compound & symmetry & case & expt. & functional & remark & result \\
\hline
PNO & Cc, #9 & - & - & evGW0@r²SCAN & - & calculated band gap E$_g$ 7.97 eV \\
Mg3Sc3Rh2 & P-62m & - & - & MS-PBEl & - & E$_f$ -0.48 eV/atom \\
SrCdO2 & Pnma, No. 62 & - & - & DFT (r2SCAN) & - & frequency of the lowest Γ-point optical mode (negative values denote imaginary frequencies) 61.82 cm-1 \\
lime (calcium oxide) & - & - & band gap = 7.0 eV & hybrid DFT (HSE06) & - & calculated band gap E$_g$ 5.31 eV \\
MnGaGe & P4/nmm & -2.4% biaxial strain in the (100) plane & - & DFT-PBEsol & without LO-TO splitting & highest-frequency Γ mode without LO–TO splitting 298 cm-1 \\
ScGaAlN$_3$ & Imm2, #44 & under uniaxial strain of -1.5% in the [010] direction & - & DFT-PBEsol & without LO-TO splitting & highest-frequency Γ mode without LO–TO splitting 626 cm-1 \\
BaSr$_2$HfSn$_2$O$_9$ & P3m1, #156 & - & - & evGW0@r²SCAN & - & calculated lowest direct bandgap 5.481 eV \\
GaPOS$_3$ & P1, #1 & under uniaxial strain of +1.2% in the [001] direction & - & evGW@r²SCAN & - & calculated lowest direct bandgap 5.512 eV \\
CdAl$_4$Sb$_4$Se & R3m, #160 & - & - & hybrid DFT (HSE06) & - & calculated lowest direct bandgap 1.516 eV; hole effective mass m$_h$* harmonically averaged over directions 0.230 m0 \\
In$_2$GaNAs$_2$ & P3m1, #156 & - & - & hybrid DFT (HSE06) & - & bulk elastic modulus 77 GPa \\
Ta2CuCS2 & P3m1 & - & - & DFT (r2SCAN) & - & product of resistivity and electron mean free path along the c direction 125.6 10⁻¹⁶ Ω m² \\
In$_3$Al$_2$P$_4$N & Imm2, #44 & - & - & DFT (r2SCAN) & - & effective mass of electrons 0.15 m0 \\
Ba$_2$YAg$_5$S$_6$ & C2/m, #12 & (010) biaxial strain, ε = +1% & - & DFT-PBEsol & - & distance from sulfur to the furthest atom in its first coordination sphere 3.245 Å; ε$_{zz}$ (z normal to the (010) plane) -0.817 % \\
GaBr$_2$I & P6$_3$/mmc, #194 & (11$\bar{2}$0) biaxial strain, ε = -1.5% & - & DFT (LDA) & doubtful: it relaxed to a cell whose proportions differ from the given one's by over 8% & calculated band gap E$_g$ 0.28 eV \\
Hf$_2$AlB$_6$ & P6/mmm, #191 & - & - & DFT (r2SCAN) & - & E$_f$ -0.66 eV/atom \\
Mg$_4$SeTe$_3$ & P$\bar{4}$m2, #115 & - & - & hybrid DFT (HSE06) & - & calculated lowest direct bandgap 3.026 eV \\
LuMgPO & R-3m & - & - & DFT-PBEsol & - & effective mass of electrons 0.34 m0 \\
yttrium orthovanadate & I4$_1$/amd, #141 & - & C44 = 48.2 GPa (zircon, 300 K, ultrasonic); YVO4 (I41/amd): Poisson's ratio = 0.33 (single crystal, Nd-doped) & PET-OMAD-S (machine-learned potential) & - & C$_{44}$ 43.16 GPa; Poisson's ratio (Voigt–Reuss–Hill average) 0.335; longitudinal sound velocity v$_l$ (polycrystalline) 6.813 km/s; v$_t$ (polycrystal) 3.395 km/s; θ$_D$ from the mean sound velocity 480.6 K \\
PbZn2CdSe2Te2 & Cm & - & - & DFT-PBEsol & - & v$_t$ (polycrystal) 1.283 km/s; θ$_D$ from the mean sound velocity 143.5 K \\
HfGe & Fm$\bar{3}$m, #225 & - & - & DFT-PBEsol & - & E$_f$ -0.65 eV/atom \\
AgPdO$_2$ & Pmmm, #47 & - & - & DFT (LDA) & - & electronic density of states near the Fermi level (within about 0.2 eV) 0.436 states/eV per atom; average v$_F$ 3.311 10⁵ m/s; ħω_p (directional average) 3.329 eV; bulk resistivity × MFP, directional mean 17.12 10⁻¹⁶ Ω m² \\
SrCu$_2$Se$_2$ & I4/mmm, #139 & - & - & optPBE-vdW & - & calculated lowest direct bandgap 0.759 eV \\
ordered TiTa$_{0.5}$Nb$_{0.5}$Cu$_{4}$ & C2/m, No. 12 & -2% biaxial strain in the (010) plane & - & hybrid DFT (HSE06) & - & volume per atom 13.0 Å³/atom \\
Ni$_2$PtPd & P4/mmm, #123 & - & - & SCAN & doubtful: it includes the strain energy of another functional's geometry & E$_f$ -0.09 eV/atom \\
dihafnium silicide & I4/mcm, #140 & (001) biaxial strain, ε = +1.2% & - & PET-OMAD-S (machine-learned potential) & without LO-TO splitting & highest-frequency Γ mode without LO–TO splitting 332 cm-1 \\
Ti$_2$GaGe$_3$ & Amm2, #38 & (001) biaxial strain, ε = +2.4% & - & HSEsol & - & volume per atom 15.8 Å³/atom \\
Sc2HfAu & P4/mmm & - & - & hybrid DFT (HSE06) & - & volume per atom 21.6 Å³/atom \\
Ti$_2$GeN & P6$_3$/mmc, #194 & - & - & DFT-PBEsol & without LO-TO splitting & highest-frequency Γ mode without LO–TO splitting 606 cm-1 \\
Ca$_2$GaGe & Amm2, #38 & - & - & SCAN & - & volume per atom 25.3 Å³/atom \\
zinc oxide & P6$_3$/m, #176 & - & ZnO (zincite, P63mc): formation enthalpy = -348.28 kJ/mol (298 K) & SCAN & doubtful: it includes the strain energy of another functional's geometry & E$_f$ -1.55 eV/atom \\
TeSeO$_6$ & R$\bar{3}$, #148 & under uniaxial strain of -1.2% in the [0001] direction & - & evGW0@r²SCAN & - & calculated lowest direct bandgap 3.170 eV \\
BC8 silicon & - & (001) biaxial strain, ε = -1% & unstrained Si (BC8, Ia-3): band gap = 0.03 eV (direct) & WC & - & calculated band gap E$_g$ 0.00 eV \\